First-principles data

Calculations on Ruddlesden-Popper Fe2Sr3O6 (I4/mmm, No. 139) with HSE06 yield an energy of formation of -2.4 eV/atom. When it is measured, the formation enthalpy is -684.6 kcal/mol (298 K).
Calculations on trigonal AgBr (silver bromide) (P-3m1, No. 164) with HSE06 yield an energy of formation of -0.5 eV/atom. When AgBr (Fm-3m) is measured, the formation enthalpy is -99.5 kJ/mol (298 K).
With HSE06, we obtain for monoclinic LuRbSiO4 (P2_1, No. 4) an energy of formation of -3.0 eV/atom.
With r2SCAN, we obtain for cubic LaAl3 (lanthanum trialuminide) (Pm-3m, No. 221) an energy of formation of -0.3 eV/atom. As measured, LaAl3 (P63/mmc) has a formation enthalpy of -176 kJ/mol (powder, direct calorimetry).
Calculations on monoclinic SnCaP2Se6 (P2_1, No. 4) with r2SCAN+rVV10 yield an energy of formation of -0.7 eV/atom.
With r2SCAN, we obtain for cubic BePtSi (F-43m, No. 216) an energy of formation of -0.5 eV/atom.
Calculations on tetragonal Mn2ZnCs2S4 (P4_2/nnm, No. 134) with r2SCAN+rVV10 yield an energy of formation of -1.3 eV/atom.
With HSEsol, we obtain for trigonal Cu2CaTeBr2 (P-3m1, No. 164) an energy of formation of -1.2 eV/atom.
With r2SCAN, we obtain for monoclinic Ba3As2S8 (C2, No. 5) an energy of formation of -1.3 eV/atom.
With r2SCAN+U, we obtain for cubic MgO (magnesium oxide) (Fm-3m, No. 225) an energy of formation of -3.0 eV/atom. As measured, it has a formation enthalpy of -601.7 kJ/mol (periclase, 298 K, coarse crystals).
Calculations on beta-molybdenum disilicide with r2SCAN yield an energy of formation of -0.4 eV/atom. In experiments on MoSi2 (I4/mmm), the formation enthalpy is -31.48 kcal/mol (298 K).
With r2SCAN, we obtain for orthorhombic FeNbScB2 (Cmmm, No. 65) an energy of formation of -0.5 eV/atom.
With r2SCAN, we obtain for Os3As2P4 (Pnnm) an energy of formation of -0.5 eV/atom.
Calculations on orthorhombic CuLuCa3 (Cmcm, No. 63) with r2SCAN yield an energy of formation of -0.1 eV/atom.
With r2SCAN+U+rVV10, we obtain for orthorhombic FeOCl (iron oxychloride) (Pmmn, No. 59) an energy of formation of -1.4 eV/atom. In the lab, it shows a formation enthalpy of -97.65 kcal/mol (298 K).
With HSE06, we obtain for cubic BeBaO2 (Fd-3m, No. 227) an energy of formation of -2.4 eV/atom.
Calculations on monoclinic BiBa2SbO6 with r2SCAN yield an energy of formation of -2.2 eV/atom.
Calculations on monoclinic TaNiO4 (P2, No. 3) with r2SCAN yield an energy of formation of -2.2 eV/atom.
With r2SCAN+U, we obtain for CeScPaO6 (Cmcm) an energy of formation of -3.9 eV/atom.
Calculations on orthorhombic IrMo2 (Cmcm, No. 63) with r2SCAN+rVV10 yield an energy of formation of 0.0 eV/atom.
Calculations on tetragonal K3FeO4 (potassium ferrate(V)) (I-42m, No. 121) with r2SCAN yield an energy of formation of -1.5 eV/atom.
With r2SCAN, we obtain for PrMg6Pt3 (Amm2) an energy of formation of -0.7 eV/atom.
With PBE, we obtain for rhombohedral SrGeB2O6 (R-3, No. 148) an energy of formation of -2.4 eV/atom.
Calculations on Ta4Mn2Zn13 (P4mm) with r2SCAN yield an energy of formation of 0.0 eV/atom.
With r2SCAN, we obtain for tetragonal NiRb3O2 (P4_2/mnm, No. 136) an energy of formation of -1.1 eV/atom.
With r2SCAN+rVV10, we obtain for orthorhombic Cs2CdBr4 (cesium tetrabromocadmate) (Ama2, No. 40) an energy of formation of -1.6 eV/atom.
Calculations on orthorhombic PtZrGe (Pnma, No. 62) with PBE yield an energy of formation of -1.0 eV/atom.
Calculations on tetragonal TaTiN2 (I4_1/amd, No. 141) with r2SCAN yield an energy of formation of -1.5 eV/atom.
Calculations on monoclinic VKCsF7 (P2_1/m, No. 11) with r2SCAN+U yield an energy of formation of -3.0 eV/atom.
With r2SCAN, we obtain for tetragonal GaNi4Ca2Si3 (P4mm, No. 99) an energy of formation of -0.6 eV/atom.
Calculations on orthorhombic Ti2ThN4 (Pbcm, No. 57) with r2SCAN yield an energy of formation of -1.7 eV/atom.
Calculations on Cs2La2CoS5 (Cmcm) with r2SCAN+rVV10 yield an energy of formation of -1.8 eV/atom.